First-principles data

Cd1 Hg4 Se1 Te4 (space group R3m) by PBEsol → volumetric mass density 7.456 g cm⁻³, mean nearest-neighbor separation 2.771 Å, a-axis lattice constant 4.562 Å, c lattice constant 55.75 Å, mean bond length between the Cd site and its 4 nearest neighbours 2.806 Å
O8 Ta1 V3 (space group Cmmm) by PBE → volumetric mass density 6.065 g cm⁻³, mean nearest-neighbor separation 1.954 Å, a-axis lattice constant 6.548 Å, b-axis lattice constant 6.584 Å, c lattice constant 5.865 Å, mean bond length between the Ta site and its 6 nearest neighbours 2.001 Å
Bi1 Hf2 Na1 O6 (space group P4mm) by PBE → volumetric mass density 7.978 g cm⁻³, mean nearest-neighbor separation 2.117 Å, a-axis lattice constant 5.828 Å, c lattice constant 4.197 Å, first-shell ⟨d⟩ at the Hf site 1.970 Å
B2 MnNi (space group Pm-3m) by PBEsol → volumetric mass density 7.981 g cm⁻³, mean nearest-neighbor separation 2.486 Å, a-axis lattice constant 2.870 Å, mean bond length between the Ni site and its 8 nearest neighbours 2.486 Å; vs experiment: a = 2.97 Å (β, cubic, powder, precipitate isolated from aged Fe-Ni-Mn martensite, X-ray diffraction)
Rb2KInF6 (space group Fm-3m), +3.6% biaxial strain in the (001) plane by r²SCAN → volumetric mass density 3.609 g cm⁻³, mean nearest-neighbor separation 2.362 Å, distance from indium to the closest atom in its first coordination shell 2.062 Å, longest center-to-vertex distance in the In coordination polyhedron 2.106 Å, strain along the (001) plane normal -0.994 %
Hg1 P1 Pt5 (space group P4/mmm) by PBE → volumetric mass density 17.56 g cm⁻³, mean nearest-neighbor separation 2.548 Å, a-axis lattice constant 3.970 Å, c lattice constant 7.241 Å, mean bond length between the Hg site and its 12 nearest neighbours 2.908 Å
Se1 Sn1 Te1 (space group P3m1) by PBE+D3(BJ) → volumetric mass density 6.636 g cm⁻³, mean nearest-neighbor separation 2.892 Å, a-axis lattice constant 4.117 Å, c lattice constant 5.545 Å, mean bond length between the Sn site and its 6 nearest neighbours 2.912 Å
Co1 Cu3 (space group Pmm2) by PBEsol → volumetric mass density 9.321 g cm⁻³, mean nearest-neighbor separation 2.447 Å, a-axis lattice constant 2.447 Å, b-axis lattice constant 4.136 Å, c lattice constant 4.394 Å, mean bond length between the Cu site and its 12 nearest neighbours 2.506 Å
ZrWS4 (space group P-6m2) by PBE+D3(BJ) → volumetric mass density 5.788 g cm⁻³, mean nearest-neighbor separation 2.484 Å, a-axis lattice constant 3.329 Å, c lattice constant 12.05 Å, mean bond length between the W site and its 6 nearest neighbours 2.447 Å
Be4 Ti1 V1 (space group F-43m), +1.6% (110) biaxial strain by PBEsol → volumetric mass density 3.539 g cm⁻³, mean nearest-neighbor separation 2.340 Å, distance from vanadium to the closest atom in its first coordination shell 2.597 Å, longest center-to-vertex distance in the V coordination polyhedron 2.768 Å, strain along the (110) plane normal -0.759 %
Hf2 O8 Si1 Zr1 (space group Pmm2) by PBE → volumetric mass density 7.672 g cm⁻³, mean nearest-neighbor separation 1.983 Å, a-axis lattice constant 3.479 Å, b-axis lattice constant 3.502 Å, c lattice constant 10.74 Å, mean bond length between the Si site and its 4 nearest neighbours 1.910 Å
TaVS5 (space group I4mm) by PBEsol → volumetric mass density 3.008 g cm⁻³, mean nearest-neighbor separation 2.210 Å, a-axis lattice constant 6.247 Å, c lattice constant 11.10 Å, mean bond length between the S site and its 2 nearest neighbours 2.266 Å
As1 Ga4 P3 (space group Amm2) by PBEsol → volumetric mass density 4.481 g cm⁻³, mean nearest-neighbor separation 2.364 Å, a-axis lattice constant 3.885 Å, b-axis lattice constant 7.767 Å, c lattice constant 10.97 Å, mean bond length between the Ga site and its 4 nearest neighbours 2.378 Å
Bi1 Nb1 O6 Sr2 (space group P4/mmm) by PBEsol → volumetric mass density 6.342 g cm⁻³, mean nearest-neighbor separation 2.218 Å, a-axis lattice constant 4.225 Å, c lattice constant 8.406 Å, mean bond length between the Bi site and its 6 nearest neighbours 2.173 Å
TaWTe4 (space group P-6m2) by rev-vdW-DF2 → volumetric mass density 9.252 g cm⁻³, mean nearest-neighbor separation 2.770 Å, a-axis lattice constant 3.604 Å, c lattice constant 13.96 Å, mean bond length between the W site and its 6 nearest neighbours 2.749 Å
N-phase NaNbO3 by PBE → volumetric mass density 4.413 g cm⁻³, mean nearest-neighbor separation 2.003 Å, a-axis lattice constant 5.544 Å, c lattice constant 13.90 Å, smallest separation between any niobium atom and another atom 1.892 Å; vs experiment: a = 5.481, c = 13.685 Å (12 K, neutron powder diffraction); NaNbO3 (orthorhombic, Pbcm): density = 4.55 g/cm³
S1 Sn1 (space group Cmce) by rev-vdW-DF2 → volumetric mass density 4.969 g cm⁻³, mean nearest-neighbor separation 2.635 Å, a-axis lattice constant 5.797 Å, b-axis lattice constant 5.883 Å, c lattice constant 11.82 Å, mean bond length between the S site and its 4 nearest neighbours 2.797 Å; vs experiment: S1 Sn1 (orthorhombic, Pnma): density = 5.22 g/cm³ (298 K)
O6 Te1 W1 (space group P2_1/c) by PBEsol → volumetric mass density 6.857 g cm⁻³, mean nearest-neighbor separation 1.900 Å, a-axis lattice constant 5.108 Å, b-axis lattice constant 5.262 Å, c lattice constant 8.943 Å, lattice parameter β (conventional cell) 124.8 degrees
HfGeSiN4 (space group Cm) by PBEsol → volumetric mass density 7.432 g cm⁻³, mean nearest-neighbor separation 1.871 Å, a-axis lattice constant 10.34 Å, b-axis lattice constant 5.949 Å, c lattice constant 5.873 Å, lattice parameter β (conventional cell) 124.0 degrees
GeTiO3 (space group P4mm) by PBE → volumetric mass density 4.224 g cm⁻³, mean nearest-neighbor separation 1.914 Å, a-axis lattice constant 3.751 Å, c lattice constant 4.708 Å, mean bond length between the Ge site and its 4 nearest neighbours 2.204 Å
HfW (space group Pm-3m), +2.4% biaxial strain in the (110) plane by PBEsol → volumetric mass density 16.51 g cm⁻³, mean nearest-neighbor separation 2.824 Å, distance from hafnium to the closest atom in its first coordination shell 2.824 Å, longest center-to-vertex distance in the Hf coordination polyhedron 2.921 Å, strain along the (110) plane normal -2.777 %
Hf1 Mo1 N3 Zr1 (space group I4mm) by PBEsol → volumetric mass density 10.19 g cm⁻³, mean nearest-neighbor separation 2.172 Å, a-axis lattice constant 3.143 Å, c lattice constant 13.45 Å, mean bond length between the Zr site and its 6 nearest neighbours 2.247 Å
Al4 Co1 Ni2 Ru1 (space group R-3m) by PBE → volumetric mass density 6.444 g cm⁻³, mean nearest-neighbor separation 2.495 Å, a-axis lattice constant 4.121 Å, c lattice constant 20.26 Å, mean bond length between the Co site and its 8 nearest neighbours 2.505 Å
Ge2 I3 Sb1 Se2 (space group Cmcm) by rev-vdW-DF2 → volumetric mass density 5.604 g cm⁻³, mean nearest-neighbor separation 2.846 Å, a-axis lattice constant 4.204 Å, b-axis lattice constant 13.66 Å, c lattice constant 16.63 Å, mean bond length between the Se site and its 4 nearest neighbours 2.734 Å